Calculated properties

According to PBE+U, K2CuV2O7 (P-421m) has a net magnetic moment μ of 0.1 Bohr magnetons per atom.

At the r²SCAN+rVV10 level, alpha-tin selenide shows an atomic volume of 27 A^3/atom. When SnSe (Fm-3m) is measured, the volume is 27.27 Å³/atom (diffraction).

At the PBE level, InGaO3 (Cm) (-3.6% uniaxial strain along [010]) shows a CBM effective mass of 0.19 mₑ.

At the PET-OMAD-S (machine-learned potential) level, wurtzite silicon carbide (initial structure: wurtzite) shows an incompressibility of 213 GPa. In experiments on SiC (phase not stated), the bulk modulus is 227 GPa.

At the BLYP level, rhombohedral VTiO4 (R-3m) shows a net magnetic moment μ of 0.2 Bohr magnetons per atom.

According to r2SCAN, Ca2AsH (P-6m2) (at 6 GPa) has a calculated minimum direct band gap of 2.046 eV.

At the SevenNet-0 (machine-learned potential) level, cubic Ni3CoSi8 (Pm-3m) (+1% biaxial strain in (001), no Poisson relaxation) shows an E(ε) − E(0) of 2.504 meV per atom and an average in-plane stress (tensile positive) of 2.986 GPa.

According to r2SCAN, cubic potassium magnesium hydride (Pm-3m) (under biaxial strain of -0.75% in the (001) plane) has a softest optical mode frequency at q = 0 (negative if unstable) of 196.1 cm^-1.

According to PET-OMat-S (machine-learned potential), TeMoO6 (Pmm2) (at 6 GPa) has an atomic volume of 14 A^3/atom.

According to PBEsol, SnSi7C8 (Cm) (+1% biaxial strain in the (001) plane, other dimensions held) has a CBM effective mass of 0.30 mₑ.

According to PBEsol, half-Heusler TiCoSb (F-43m) (+2.4% uniaxial strain along [110]) has a softest optical mode frequency at q = 0 (negative if unstable) of 228.1 cm^-1, a direction-averaged optical dielectric constant of 20.03 and a directionally averaged long-wavelength refractive index of 4.476.

At the PBE0@PBE level, Hf3N4 (Fd-3m) shows a calculated band gap of 2.6 eV. Measurements on Hf3N4 (cubic Th3P4 type, I-43d) find a band gap of 1.8 eV (nearly direct; spectroscopy combined with theory, soft X-ray spectroscopy).